DFT results

MS2 run on InGaS2, ultrathin sheet, uniaxially strained in-plane by -1.5%, normal to a shortest lattice vector (remark: doubtful) finished: ionization potential = 6.39 eV
HSE06@PBE run on In2Ga2Se3Te, ultrathin sheet, ε_biax = +1.5% in plane finished: theoretical VBM–CBM gap = 1.82 eV
GGA-PBE run on Mn8RuZn7Bi8 (Fm-3m) finished: net magnetization = 0.00 Bohr magnetons per atom
rVV10 run on Ge5C7 (P3m1), at 1 GPa finished: theoretical VBM–CBM gap = 0.00 eV
GGA-PBE run on cotunnite-type SrH2 (Pnma) finished: average volume per atom = 14.9 Å³ per atom; vs measured: volume = 14.93 Å³/atom (293 K, diffraction)
PET-OMat-S (machine-learned potential) run on BeFeCo2 (P4/mmm) (remark: without LO-TO splitting) finished: ω_max(Γ) = 420 cm-1
GGA-PBEsol run on Fe (Fm-3m), AFM, alternating (001) planes (remark: doubtful) finished: net magnetization = 0.00 Bohr magnetons per atom; vs measured: Fe (bcc α): saturation moment per atom = 2.2 μB
GGA-PBE run on Ag2In (Pmm2), -1.2% biaxial strain parallel to (100) finished: average volume per atom = 20.0 Å³ per atom
r2SCAN+SOC run on PdNi2GeSi2 (P4mm), at 4 GPa finished: theoretical VBM–CBM gap = 0.00 eV
GGA-PBEsol run on Cd3S2Te (C2/m), +1.5% shear strain between [010] and [100] finished: mean nearest-neighbour distance = 2.690 Å, shortest S–neighbor distance in the first coordination shell = 2.631 Å, maximum distance from S to its first-shell neighbors = 2.921 Å
mBJ run on LiBiZr2O6 (P4/mmm) finished: electron effective mass m* = 0.66 m₀
PET-OMAD-S+D3(BJ) (machine-learned potential) run on SnC3 (P-4m2), under uniaxial strain of -1.6% in the [001] direction finished: average volume per atom = 9.9 Å³ per atom
GGA-PBEsol run on Pb2SbAuTe5 (P3m1) finished: average DOS within approximately ±0.2 eV of the Fermi level = 0.635 states/eV per atom
GGA-PBEsol run on IrNiSi4 (R-3m) finished: average DOS within approximately ±0.2 eV of the Fermi level = 0.225 states/eV per atom
mBJ run on T-phase BiFeO3, -0.8% biaxial strain parallel to (001) finished: max. atomic spin moment m_s = 3.982 μ_B; vs measured: unstrained BiFeO3 (R3c): ordered moment = 3.8 μB (for Fe, approximate)
LDA (VWN) run on FeCoNi2 (R-3m), (0001) plane strained biaxially by -1.5%, remaining dimensions unchanged finished: net magnetization = 1.25 Bohr magnetons per atom
GGA-PBEsol run on CoNi2Si6 (Immm), -1.5% biaxial strain parallel to (001) finished: unit-cell parameter a = 3.725 Å, length of lattice vector b = 5.252 Å, lattice parameter c = 11.47 Å, ρ_calc = 5.102 g/cm^3, mean nearest-neighbour distance = 2.288 Å, shortest Si–neighbor distance in the first coordination shell = 2.281 Å
GGA-PBE run on HfSi2CGe2 (P3m1) finished: ρ_calc = 6.514 g/cm^3, mean nearest-neighbour distance = 2.223 Å, unit-cell parameter a = 3.167 Å, lattice parameter c = 11.50 Å, mean distance d_avg of the 4 nearest atoms from the Hf site = 2.815 Å
GGA-PBEsol run on GaTa (P63/mmc) finished: mean Fermi speed = 3.805 10⁵ m/s
LDA run on Pd2Au2In3Sn (Amm2), under uniaxial strain of +2.4% in the [001] direction (remark: doubtful) finished: E_strained − E_unstrained = 2.066 meV per atom
GGA-PBEsol run on Ga7N2P5 (R3m), +0.5% biaxial strain parallel to (0001) finished: average volume per atom = 17.6 Å³ per atom
GGA-PBE run on BeCd2S2Se (P3m1) finished: shear modulus (VRH average) = 13.05 GPa, modulus of elasticity (Hill average) = 36.28 GPa, elastic modulus C11 = 63.09 GPa, elastic modulus C12 = 48.42 GPa, elastic modulus C13 = 40.47 GPa
r²SCAN run on Sn7Ge3Si6 (Pm) finished: average DOS within approximately ±0.4 eV of the Fermi level = 0.129 states/eV per atom
GGA-PBE run on Pd3Ag (Cmmm) finished: average volume per atom = 15.8 Å³ per atom
GGA-PBEsol run on In3AuSn (Cm), (001) plane strained biaxially by +2.4%, remaining dimensions unchanged (remark: doubtful) finished: E_strained − E_unstrained = 11.13 meV per atom
GGA-PBE run on LaCo2NiIn6 (Pmmn) finished: net magnetization = 0.21 Bohr magnetons per atom
rVV10 run on GaSb (I4mm), at 1.5 GPa finished: lowest optical phonon frequency at Γ (imaginary shown as negative) = 131.7 cm-1
r²SCAN run on B2 FeCo (Pm-3m) finished: net magnetization = 2.41 Bohr magnetons per atom; vs measured: saturation moment per atom = 2.42 μB (magnetization)
GGA-PBE run on D022 TaGa3, at 9 GPa (remark: doubtful) finished: intraband plasma frequency ω_p (isotropic average) = 2.512 eV, intraband plasma energy for polarisation parallel to the basal plane = 2.506 eV, c-axis Drude plasma frequency = 2.524 eV, (ρλ)_avg over directions = 40.54 10⁻¹⁶ Ω m², ρ_0λ within the basal plane = 45.27 10⁻¹⁶ Ω m²
LDA run on GaBP2 (P-4m2) finished: shear modulus (VRH average) = 83.83 GPa, modulus of elasticity (Hill average) = 205.3 GPa, elastic modulus C11 = 240.1 GPa, elastic modulus C12 = 40.55 GPa, elastic modulus C13 = 79.86 GPa, elastic modulus C33 = 240.3 GPa
PET-OMat-S (machine-learned potential) run on Zn2SSe (P3m1), +1.5% biaxial strain parallel to (0001) finished: E_strained − E_unstrained = 3.874 meV per atom, average in-plane normal stress (+ tensile, − compressive) = 1.845 GPa
optB88-vdW run on GaB4N5 (R3m) finished: average volume per atom = 7.1 Å³ per atom